First-principles data

(0 0 1) ordered Hf₀.₅Zr₀.₅O₂ surface in P2₁/c, No. 14, 10.7 Å thick by vdW-DF2 -> calculated smallest direct gap 3.415 eV
L10 NiFe in P4/mmm, neutral Ni vacancy, 32-atom cell by PBEsol -> DOS within ~0.4 eV of E_F 0.904 states/eV per atom, spin polarization near the Fermi level -24.92 %, net spin magnetic moment per cell 50.29 Bohr magnetons, maximum local spin moment 2.578 Bohr magnetons
Li₃PSe₂S₂ in Fmm2, No. 42 by r2SCAN -> V/N 21.2 Å³/atom
CoPdGe (cobalt palladium germanide) in P4/nmm, No. 129, (1 0 0) slab, 5.4 Å thick by optB88-vdW (remark: doubtful: it includes the strain energy of another functional's geometry) -> γ_surf 1.76 J m⁻²
(112̄0) Ti₂AlN MAX phase surface, 4.4 Å thick by PBEsol -> calculated bandgap 0.00 eV [experiment: bulk Ti2AlN (MAX phase, P63/mmc): band gap 0 eV (a metal, no gap)]
phenacite-type Ge₃N₄, neutral Nᵢ, supercell of 42 atoms, under nitrogen-rich conditions by AM05 (remark: doubtful: it includes the strain energy of another functional's geometry) -> energy of formation 4.11 eV
B2 RuAl in Pm-3m, (110) surface, 8.4 Å film by r2SCAN -> DOS within ~0.2 eV of E_F 0.804 states/eV per atom
monoclinic ZrO₂ in P2₁/c, No. 14 by PBE0@PBE -> calculated bandgap 6.32 eV [experiment: band gap 5.5 eV]
Ta2O5 in Cmmm, (010) surface, 13.0 Å film by HSE06@PBE -> calculated smallest direct gap 3.869 eV [experiment: bulk Ta2O5 (Amm2): band gap 4.0 eV (powder, diffuse reflectance)]
NiSi₂ (nickel silicide) in Fm3̄m, No. 225, neutral Vac_Ni, 24-site supercell by optB88-vdW -> DOS within ~0.4 eV of E_F 0.278 states/eV per atom
CoBr₂Cl in Cmcm, No. 63 by r2SCAN -> calculated bandgap 1.16 eV
(0 1 0) ordered TaW₀.₅Mo₀.₅Si₄ surface in Cmm2, No. 35, 4.0 Å thick by PET-OMat-S (machine-learned potential) -> γ_surf 2.08 J m⁻²
Ti-Re compound TiRe in Cmmm, No. 65, (0 1 0) slab, 18.2 Å thick by PBE -> E_vac − E_F 4.75 eV
(112̄0) CuPt-ordered Ga₀.₅Al₀.₅As surface, 4.0 Å thick by PET-OMAD-S (machine-learned potential) -> γ_surf 0.62 J m⁻²
CdHg₅S₅Se in P3m1, No. 156, N_S (site 3 of 5), on 1 of 15 sublattice sites by PBEsol (remark: doubtful) -> substitution energy E_sub 3.37 eV
Ti3VSi8 in C222, Ta substituting for Ti (site 2 of 2), 1 in 6 by rev-vdW-DF2 -> DOS within ~0.4 eV of E_F 0.313 states/eV per atom
NaHS, (100) film, about 11 Å thick (on the ordered crystal's own axes), with Ag for the outermost Na by LDA -> calculated bandgap 1.49 eV
CuI (copper iodide) in P4/nmm, No. 129, 2D sheet, 3-layer stack by r²SCAN+D3(BJ) -> avg. NN distance r_NN 2.641 Å, thickness d from the bottommost to the topmost atom 16.19 Å, average interlayer distance d 6.391 Å
SnZrGe₂Si₂N₈ in Pm, No. 6, neutral Si_Ge (site 2 of 2), 28-atom supercell, referenced to the pure elements by r2SCAN -> energy of formation -2.34 eV
(1 0 0) monoclinic AlGaO₃ surface in C2/m, No. 12, 10.4 Å thick by HSE06@PBE -> ionization energy 8.11 eV
(0001) quartz-type GeO₂ surface, 7.6 Å thick by PBE0@PBE -> calculated smallest direct gap 5.463 eV [experiment: bulk GeO2 (hexagonal, quartz type, P3121): band gap 6.6 eV]
(1 0 0) TiO₂-II surface, 4.5 Å thick by PBEsol -> avg. NN distance r_NN 1.785 Å, separation of the film's two opposite outermost atomic planes 4.327 Å, shortest interatomic distance 1.773 Å
Ag-Cu-Sn compound Ag₂CuSn in Pmmn, No. 59, (1 0 0) slab, 4.7 Å thick by PBE -> E_vac − E_F 4.41 eV
calcite-type FeBO₃, Si_B, dopant: Si, 12.5% by r2SCAN (remark: not the ground state) -> lattice constant a 4.666 Å, c 14.48 Å, ⟨d⟩ from the doped site to its 3 NNs 1.675 Å, change in average atomic volume 0.912 %
SrAgNiAs₂ (strontium silver nickel arsenide) in I4̄m2, No. 119, neutral As_Ag, in-plane strain: +2% biaxial, plane: (001), cell size: 25 atoms, μ_i = μ_i(pure element) by r²SCAN+rVV10 (remark: doubtful: it includes the strain energy of another functional's geometry) -> energy of formation 0.85 eV
Pt-Au compound Pt₃Au in Pm3̄m, No. 221 by PET-MAD-S 1.6 (machine-learned potential) -> V/N 15.8 Å³/atom
AgTlI₂ (silver thallium iodide) in I4/mcm, No. 140 by PET-OMAD-S (machine-learned potential) -> formation energy -0.51 eV atom⁻¹
LaYSc₂O₆ (lanthanum yttrium scandium oxide) in Cm, No. 8, (0 1 0) slab, 6.8 Å thick by LDA -> CBM depth below vacuum 2.02 eV
ScInO₃ (scandium indium oxide) in R3̄, No. 148, neutral Vac_Sc, 40-atom supercell, referenced to the pure elements by AM05 (remark: doubtful: it includes the strain energy of another functional's geometry) -> energy of formation 13.55 eV
ordered Hf₁.₅Ti₁.₅MoN₂ in C2, No. 5 by r2SCAN -> DOS within ~0.4 eV of E_F 0.542 states/eV per atom, mixing energy relative to Ti₃MoN₂ and Hf₃MoN₂ in the Imm2 structure 8.202 meV per atom
SnSiGe2 in R3m, (11-20) surface, 6.2 Å film, hydrogen-capped by LDA -> ionization energy 4.81 eV
PdNiGe (palladium nickel germanide) in P4/nmm, No. 129, (1 0 0) slab, 3.6 Å thick by PBE -> avg. NN distance r_NN 2.446 Å, separation of the film's two opposite outermost atomic planes 2.029 Å, shortest interatomic distance 2.404 Å